Simulation summary

* Li$_{2}$Fe$_{5}$S$_{8}$ [C2/m, #12]: r2SCAN meta-GGA energy of formation -0.65 eV/atom
* KSbSeS [P1, #1]: r²SCAN+rVV10 volume 29.8 Å³/atom
* lithium tin trichloride [R3c, #161]: HSE06 hybrid DFT theoretical band gap 4.59 eV
* CsSr2Cl5 [Imm2]: r²SCAN+rVV10 volume 33.7 Å³/atom
* MnFeAlSn [I-4m2, #119]: r2SCAN meta-GGA volume 15.2 Å³/atom
* lithium hexafluorophosphate [P-31c, #163]: r²SCAN0 theoretical band gap 12.48 eV
* pentaborane [I4mm, #107]: r²SCAN+D4 theoretical band gap 5.97 eV
* ZnBeSiO$_{4}$ [I2$_{1}$2$_{1}$2$_{1}$, #24]: DD-r²SCANH with spin-orbit coupling theoretical band gap 7.93 eV
* CoFe3Sc2O9 [Cm]: r²SCAN+U energy of formation -2.27 eV/atom
* Fe5Co7Si8 [P2/m]: r2SCAN meta-GGA density 7.19 g/cm³, energy above competing phases 52 meV/atom, cohesive energy 5.04 eV/atom, states at Fermi level 0.20 per eV per atom
* SrPtAl [Pnma]: r2SCAN meta-GGA density 7.54 g/cm³, cohesive energy 4.58 eV/atom, states at Fermi level 0.48 per eV per atom
* Ba4CoNbO8 [Cmmm]: r2SCAN meta-GGA largest atomic moment 2.88 μB, magnetisation 0.00 T, lead of parallel spins over the best other order -20 meV per magnetic atom
* LaIrGa [P-62m], no spin: r2SCAN meta-GGA energy of formation -0.82 eV/atom
* C$_{5}$H$_{10}$N$_{2}$Cl$_{2}$ [Pbcn, #60]: r²SCAN+D4 volume 10.8 Å³/atom
* MgMnRh$_{2}$ [P4/mmm, #123]: r2SCAN meta-GGA net moment 0.00 μB/atom
* InThNSe$_{2}$ [P2$_{1}$/m, #11]: G₀W₀@r²SCAN least direct gap by G0W0 from r2SCAN 1.41 eV, excess of the least direct gap over the band gap by G0W0 from r2SCAN 0.00 eV
* Ca$_{4}$U$_{2}$O$_{9}$ [Cc, #9]: r²SCAN, Reuss's bound at 300 K Reuss bulk modulus at 300 K by r2SCAN 110 GPa
* K$_{3}$BP$_{2}$ [I4/mmm, #139]: r²SCAN+rVV10 energy of formation -0.44 eV/atom
* SiSO$_{5}$ [C2/c, #15]: a learned potential, on a structure that the potential relaxed and DFT didn't volume by a learned potential, on a structure that it relaxed and DFT didn't 9.88 Å³ per atom, formation energy by a learned potential, on a structure that it relaxed and DFT didn't -2.026 eV per atom, energy above rivals by a learned potential, on a structure that it relaxed and DFT didn't 47 meV per atom
* Na2CoH5 [P4/mmm]: DFT (PBE) energy of formation -0.17 eV/atom
* ZrBe$_{2}$H$_{2}$ [P-3m1, #164]: DFT (PBE) density 4.39 g/cm³, energy above competing phases 84 meV/atom, cohesive energy 3.93 eV/atom, states at Fermi level 0.04 per eV per atom
* NaMnO2 [R-3]: r²SCAN+U volume 10.9 Å³/atom; vs expt.: NaMnO2 (C2/m): volume = 10.70 Å³/atom (diffraction)
* LiMnVO$_{4}$ [Imma, #74]: r²SCAN+rVV10 volume 10.2 Å³/atom; vs expt.: LiMnVO4 (Cmcm): volume = 11.45 Å³/atom (297 K, diffraction)
* Li$_{2}$Ti$_{2}$WOF$_{14}$ [Cc, #9]: r²SCAN+rVV10 density 3.99 g/cm³, energy above competing phases 64 meV/atom, cohesive energy 5.13 eV/atom
* thallium magnesium chloride [Pm-3m, #221]: r2SCAN meta-GGA shear modulus 22 GPa, Young's modulus 54 GPa
* K2HgPb [Cmcm]: r2SCAN meta-GGA volume 38.6 Å³/atom
* Se [Im-3m]: DFT (PBE) volume 25.0 Å³/atom; vs expt.: Se (P21/c): volume = 30.28 Å³/atom (diffraction)
* LiMn$_{8}$Ge$_{3}$ [I-4m2, #119]: r2SCAN meta-GGA volume 13.8 Å³/atom
* BeB$_{2}$C$_{2}$ [Pmmn, #59]: DFT (PBE) net moment 0.00 μB/atom
* Rb$_{3}$ZrF$_{7}$ [Fmm2, #42]: r2SCAN meta-GGA net moment 0.00 μB/atom
* SrZnSbAs [Pnma, #62]: r2SCAN meta-GGA volume 25.4 Å³/atom
* Ti$_{3}$Fe$_{2}$Co$_{2}$Sn [R-3m, #166]: DFT (PBEsol) largest atomic moment 0.80 μB, magnetisation 0.21 T, size of the spin polarisation at Fermi level 24 %